Computed values

## Ti2Nb2CN3 [Pmmm, No. 47], under uniaxial strain of +0.5% in the [010] direction
GGA-PBEsol results
V/N: 10.1 Å³ per atom

## wurtzite ZnO [P63mc]
r²SCAN results
V/N: 11.8 Å³ per atom
measured: volume 11.80 Å³/atom (diffraction)